formula, space group, system, method, remark, result, observed
ScAg2In, Fm-3m, -, rVV10, -, V/N 19.8 A^3/atom, volume 18.97 Å³/atom (diffraction)
Mg3PAs, No. 25, -, r2SCAN+D3(BJ), -, V/N 22.3 A^3/atom, -
Li2FeO2, No. 164, -, PBE, -, "near-Fermi-level density of states (DOS, window half-width ≈ 0.2 eV) 0.336 states/eV per atom; spin polarisation in the vicinity of the Fermi level -100 %; maximum local spin moment 3.413 Bohr magnetons", -
Be2Ge, No. 225, +0.75% biaxial strain parallel to (110), MACE-MPA-0 (machine-learned potential), -, energy difference ΔE with respect to the unstrained lattice 0.835 meV/atom; average in-plane stress (tensile positive) 1.381 GPa, -
Co2PtNi9, No. 123, -, PET-OMat-S (machine-learned potential), -, elastic constant C44 126.1 GPa; polycrystalline Poisson's ratio ν (Hill average) 0.299; longitudinal sound velocity v_l (polycrystalline) 5.560 km s⁻¹; aggregate shear-wave velocity V_S 2.979 km s⁻¹; Debye temperature derived from elastic moduli 442.1 K, -
magnesium, No. 166, -, r2SCAN, -, "near-Fermi-level density of states (DOS, window half-width ≈ 0.2 eV) 0.353 states/eV per atom", -
pentamolybdenum trisilicide, No. 193, -, PBE, -, lattice parameter along the a axis 7.291 Å; c lattice constant 5.065 Å; mass density 8.035 g/cm^3; mean nearest-neighbour distance 2.515 Å, "a = 7.27, c = 4.992 Å (Mn5Si3 type, stabilised with traces of carbon), density 8.17 g/cm³ (hexagonal, stabilized by carbon)"
Sn4SeTe3, R-3m, -, PW91, doubtful: it includes the strain energy of another functional's geometry, ΔH_f -0.30 eV per atom, -
RuAl2, No. 139, "-1.5% strain along [100], no Poisson relaxation", PBEsol, -, minimum optical phonon frequency ω_min at the Γ point (imaginary modes negative) 259.3 cm^-1, -
HfZrCu6B, No. 99, -, SevenNet-0 (machine-learned potential), -, V/N 13.5 A^3/atom, -
Cd2ZnSeTe2, P3m1, "+1.6% biaxial strain in the (10-10) plane, other dimensions held", PBE, doubtful: the gap is so narrow that the bands may be crossed or inverted, computed bandgap 0.10 eV, -
Cs2LiScCl6, No. 166, -, PBE, doubtful, CBM effective mass 2.62 m0, -